Calculated properties

Compound	Space group	System	Theory	Volume [Å³ per atom]	measured
orthorhombic MgSeO₄	Pmn2₁, orthorhombic	-	DFT-PBEsol	11.8	-
rhombohedral InYTe₂	R3m, rhombohedral	-	vdW-DF2	38.8	-
cubic Ca₆SnPbNF	F-43m, cubic	-	mBEEF	24.3	-
orthorhombic La₂Ir₂Au	Immm, orthorhombic	-	DFT-r2SCAN	22.6	-
orthorhombic Ag₂GeTe₂Se	Cmc2₁, orthorhombic	-	HSEsol	28.3	-
trigonal SrCaCd₂Sn₂	P3m1, trigonal	-	BEEF-vdW	29.3	-
orthorhombic GaAlNSb	Pmc2₁, orthorhombic	-	PET-OMAD-S (machine-learned potential)	18.2	-
MgZnO2	R3m	at 5 GPa	DFT-PBEsol	11.5	-
8H-ZnS	P6₃mc, hexagonal	-2.4% biaxial strain in the (10-10) plane	Stillinger-Weber (force field)	19.4	unstrained ZnS (8-layer polytype, P63mc): volume 19.71 Å³/atom (diffraction)
rhombohedral Ca₂AuN	R-3m, rhombohedral	-	WC	19.6	Ca2AuN (Cmcm): volume 19.89 Å³/atom (diffraction)
rhombohedral Ga₅Al₂P₃Sb₄	R3m, rhombohedral	-	DFT-r2SCAN	25.1	-
Zr4GeSn3	P-43m	-	PET-OMat-S (machine-learned potential)	33.9	-
Be2CdHgSe4	I-4	-	PBEsol+SOC	21.7	-
tetragonal Y₂PSb	P4/mmm, tetragonal	-	TM	25.8	-
Rh	-	-	MEAM (force field)	13.7	volume 13.75 Å³/atom (diffraction)
Ca6SeTe3S2	C2	-	DFT-HSE06	28.3	-
tetragonal K₂Mg₂PAs	P4mm, tetragonal	-	PET-MAD-S 1.6 (machine-learned potential)	25.9	-
SrCa2Ga4	Immm	-	r²SCAN+D4	25.8	-
Zr6Cr3CuIr2	Cmmm	-	DFT-r2SCAN	17.6	-
rhombohedral RbCsBr₂	R-3m, rhombohedral	-	DFT-PBEsol	43.3	-
Tb2MnCo3Si4	C222	-	PET-OMat-S (machine-learned potential)	14.9	-
cubic Ca₃GeO₅	P-43m, cubic	-	MACE-MPA-0 (machine-learned potential)	14.8	-
orthorhombic Ba₂SnGe	Amm2, orthorhombic	+1.5% biaxial strain in the (001) plane	optB88-vdW	38.6	-
tetragonal Ge₄SeTe₃	P4/mmm, tetragonal	-	DFT-r2SCAN	25.7	-